* cubic Al₂AgCo (No. 225): AM05 mean density of states in a window of roughly ±0.2 eV centred on EF 0.570 states/eV per atom, mean Fermi speed 5.273 10⁵ m/s
* PtCu (C2), -3.6% biaxial strain in the (100) plane, other dimensions held: r²SCAN nearest-neighbor distance averaged over all atoms 2.537 Å, shortest Cu nearest-neighbour distance 2.524 Å, maximum first-shell bond length around copper 2.708 Å
* rhombohedral Ga₅N₂As₂Sb (No. 160): GGA-PBEsol cell volume per atom 19.0 Å³ per atom
* monoclinic VMgF₆ (No. 12), biaxial ε∥ = +2%, (100) plane: HSE06 cell volume per atom 14.6 Å³ per atom
* orthorhombic sulfuryl chloride (No. 43), P = 2 GPa: HSE06+BSE binding energy of the lowest Q = 0 exciton 2.623 eV, lowest dipole-allowed exciton energy 5.011 eV, index of refraction at 589 nm (excitons included) 1.798
* cubic Al₄Rh₃Pt (No. 229): LDA cell volume per atom 13.1 Å³ per atom
* tetragonal Ga₄Ta₂Sc (No. 139), biaxial ε∥ = -0.75%, (001) plane: GGA-PBEsol mean density of states in a window of roughly ±0.2 eV centred on EF 0.383 states/eV per atom, total energy per atom referenced to zero strain 1.819 meV/atom, half-trace of the in-plane stress tensor (compression negative) -2.254 GPa
* orthorhombic PbSnFe (No. 46), in the RuSnPb lattice: PBEsol+DMFT calculated energy band gap 0.00 eV
* trigonal Al₃Co₄Ni₂ (No. 164): EAM (force field) cell volume per atom 12.4 Å³ per atom
* ZrSnSe4 (Imm2): r²SCAN (remark: doubtful: it includes the strain energy of another functional's geometry) formation energy -0.95 eV atom⁻¹
* LaMoSbO6 (P312): vdW-DF-cx formation energy -2.40 eV atom⁻¹
* rhombohedral In₃MgCa₄ (No. 166): GGA-PBEsol calculated energy band gap 0.00 eV
* RhCo3Ni2Pt6 (I4/mmm): HSE06 (remark: doubtful) formation energy -0.40 eV atom⁻¹
* triclinic C₁₉H₁₅NO₆S₄ (No. 2), P = 0.5 GPa: HSE06+D3(BJ) (remark: doubtful: the cell isn't fully relaxed) cell volume per atom 10.6 Å³ per atom; vs measured: C19H15NO6S4 (P-1) at ambient pressure: volume 11.40 Å³/atom (300 K, diffraction)
* Nb4Ge2BC (P312): r²SCAN mean density of states in a window of roughly ±0.4 eV centred on EF 0.397 states/eV per atom
* tetragonal InSbTe₂ (No. 123): r²SCAN cell volume per atom 30.9 Å³ per atom
* trigonal La₂LuYO₆ (No. 164): MACE-MPA-0 (machine-learned potential) lowest zone-center optical phonon frequency (negative if imaginary) -119.1 cm-1
* monoclinic AgC₅N₆H₃ (No. 14), +2.4% strain applied along the [001] axis: HSE06 calculated lowest direct band-gap energy E_dir 3.216 eV
* hexagonal GaCdSc (No. 187): MACE-MPA-0 (machine-learned potential) bulk modulus B0 71 GPa
* purple plague (AuAl2) (Fm-3m), +2% biaxial strain in the (111) plane: MACE-MPA-0 (machine-learned potential) cell volume per atom 19.0 Å³ per atom; vs measured: unstrained AuAl2 (Fm-3m): volume 18.00 Å³/atom (diffraction)
* tetragonal Sn₂Ga₂Y₂N (No. 139): PET-MAD-S 1.6 (machine-learned potential) bulk modulus B0 61 GPa
* tetradymite (Bi2Te2S) (R-3m), +4.5% shear strain between [1-100] and [0001]: rev-vdW-DF2 total energy per atom referenced to zero strain 3.368 meV/atom, shear stress τ 0.653 GPa
* tetragonal Cu₃CoSc₄ (No. 123): r²SCAN cell volume per atom 16.6 Å³ per atom
* orthorhombic Cr₂S₂ClI (No. 25): vdW-DF-C09 highest spin moment of any atom 2.886 μB